Task: estimate the DFT-LDA result for Ag3In3TeSe5 (Cm).
Answer: average volume per atom 22 Å³/atom

Q: What does PET-OMat-S (machine-learned potential) give for CaMn2As2 (P-3m1) (remark: not the ground state; without LO-TO splitting)?
A: The highest Γ-point phonon frequency is 274 1/cm.

Q: What does GGA-PBEsol give for ordered Rb0.5Na0.5InSi (P4mm)?
A: The average volume per atom is 28 Å³/atom.

Q: What does WC give for ZrTiCuIn (P4mm)?
A: The calculated E_gap is 0.0 eV.

Q: What does HSE06 hybrid DFT give for ScTiPtGa (P4mm) (remark: without LO-TO splitting)?
A: The highest Γ-point phonon frequency is 260 1/cm.

Task: estimate the DFT-LDA result for CoCrN2 (P6_3mc).
Answer: calculated E_gap 0.0 eV

Q: What does HSE06 hybrid DFT give for CaTiCu2Ge (I-4m2) (remark: without LO-TO splitting)?
A: The highest Γ-point phonon frequency is 249 1/cm.

Task: estimate the optPBE-vdW result for Mo2CuGa (Pmmm).
Answer: density of states within about 0.2 eV of the Fermi energy 0.548 states/eV per atom and mean magnitude of the group velocity on the Fermi surface 5.303 10⁵ m/s

Q: What does GGA-PBEsol give for ordered Mg0.25Cd0.75Te (Pmm2) (remark: without LO-TO splitting)?
A: The highest Γ-point phonon frequency is 251 1/cm.

In the lab, unstrained SiC (R3m) shows a volume of 10.36 Å³/atom (diffraction).
Task: estimate the HISS result for SiC (silicon carbide) (P3m1) (uniaxial strain ∥ [11-20]: +3%).
Answer: average volume per atom 10 Å³/atom

Task: estimate the HISS result for Ru2RhNiAl4 (Pmm2) (uniaxial strain ∥ [100]: -1%).
Answer: density of states within about 0.2 eV of the Fermi energy 0.141 states/eV per atom, elastic strain energy 1.379 meV per atom and longitudinal stress in uniaxial tension (+) or compression (−) -3.453 GPa

Task: estimate the PET-OMAD-S+D3(BJ) (machine-learned potential) result for Cd2Pb3S2Te3 (R3m) (in the unit cell of Cd2Hg3S2Te3).
Answer: softest optical mode frequency at q = 0 (negative if unstable) -30.90 1/cm

Q: What does PET-OMAD-S (machine-learned potential) give for InGaAl2Sb4 (P-4m2)?
A: The C44 is 32.45 GPa, the Poisson's ratio from the Hill-averaged bulk and shear moduli is 0.275, the empirical-model Hv is 3.786 GPa, the polycrystalline longitudinal elastic wave velocity v_l is 4.029 km s⁻¹, the polycrystalline shear wave velocity is 2.244 km s⁻¹ and the Debye temperature from elastic constants is 238.8 K.

Task: estimate the BLYP result for SrPd4Ag (F-43m).
Answer: ΔH_f -0.4 eV per atom

Task: estimate the HSE06 hybrid DFT result for Ba2SbAsO6 (Fm-3m) (remark: doubtful: two programs disagree under PBEsol).
Answer: calculated E_gap 1.4 eV

Q: What does GGA-PBEsol give for CaLaPt4 (Immm)?
A: The density of states within about 0.2 eV of the Fermi energy is 0.810 states/eV per atom, the arithmetic mean of the Voigt and Reuss shear moduli is 24.70 GPa, the polycrystalline Young's modulus (Hill) is 68.84 GPa, the Poisson's ratio from the Hill-averaged bulk and shear moduli is 0.393, the polycrystalline longitudinal elastic wave velocity v_l is 3.386 km s⁻¹ and the polycrystalline shear wave velocity is 1.419 km s⁻¹.

Q: What does rVV10 give for ordered SnSe0.5S1.5 (R-3m)?
A: The average volume per atom is 25 Å³/atom.

Q: What does PET-OMat-S (machine-learned potential) give for Hf5Cr (Cmmm)?
A: The average volume per atom is 21 Å³/atom.

Task: estimate the GGA-PBEsol result for Y3Sc2InN6 (C2/m).
Answer: softest optical mode frequency at q = 0 (negative if unstable) -48.68 1/cm

Task: estimate the PET-OMat-S+D3(BJ) (machine-learned potential) result for InSiTe2S (C2) (at 1 GPa) (remark: without LO-TO splitting).
Answer: highest Γ-point phonon frequency 538 1/cm

Q: What does OFR2 give for SrAuIn2Ge (I4mm) (uniaxial strain ∥ [110]: -0.5%)?
A: The average volume per atom is 24 Å³/atom.

Experiment gives unstrained PdTe2 (P-3m1) a volume of 23.90 Å³/atom (113 K, diffraction).
Task: estimate the GGA-PBEsol result for CdI2-type palladium ditelluride (uniaxial strain ∥ [11-20]: -2%).
Answer: average volume per atom 24 Å³/atom

As measured, Ta2AlC (P63/mmc) has a density of 11.46 g/cm³.
Task: estimate the r2SCAN meta-GGA result for Ta2AlC (R3m).
Answer: theoretical density 11.66 g cm⁻³, mean nearest-neighbour distance 2.341 Å, lattice parameter a 3.068 Å, c lattice constant 21.01 Å and mean bond length between the Al site and its 12 nearest neighbours 2.960 Å

Q: What does r2SCAN meta-GGA give for ordered InP0.6As0.4 (I-4m2) (remark: without LO-TO splitting)?
A: The highest Γ-point phonon frequency is 324 1/cm.

Q: What does HISS give for ordered Mg1.25Cd0.75C (P-43m)?
A: The m_e* is 0.13 m_0.

When SnCu (P63/mmc) is measured, the volume is 19.33 Å³/atom (diffraction).
Task: estimate the optB88-vdW result for NiAs-type SnCu.
Answer: average volume per atom 20 Å³/atom

Task: estimate the r2SCAN meta-GGA result for Pt4Zn3Al (I4/mmm).
Answer: ΔH_f -0.8 eV per atom

Experiment gives CdO (Fm-3m) a volume of 12.95 Å³/atom (diffraction).
Task: estimate the r2SCAN meta-GGA result for CdO (cadmium oxide) (Cmc2_1).
Answer: average volume per atom 16 Å³/atom

Task: estimate the Stillinger-Weber (force field) result for ordered Hg0.25Zn0.75Se0.75Te0.25 (R3m).
Answer: softest optical mode frequency at q = 0 (negative if unstable) 36.23 1/cm

As measured, unstrained MgSiO3 (R-3) has a highest zone-centre phonon of 802 cm⁻¹ (powder, 293 K, Raman spectroscopy).
Task: estimate the GGA-PBEsol result for magnesium metasilicate post-perovskite ([010], [100] shear strain component = +3.38%) (remark: without LO-TO splitting).
Answer: highest Γ-point phonon frequency 805 1/cm

Q: What does DFT-LDA give for Ca2Au2Ag2Si3Ge (C2)?
A: The density of states within about 0.4 eV of the Fermi energy is 0.290 states/eV per atom.

Q: What does r2SCAN meta-GGA give for Ba4PI4Br (C2/m) (ε_biax = -1.6% in the (100) plane)?
A: The lattice parameter a is 21.50 Å, the cell parameter along the b axis is 4.766 Å, the c lattice constant is 9.126 Å, the theoretical density is 4.279 g cm⁻³, the mean nearest-neighbour distance is 3.331 Å and the min. I–1NN distance is 3.390 Å.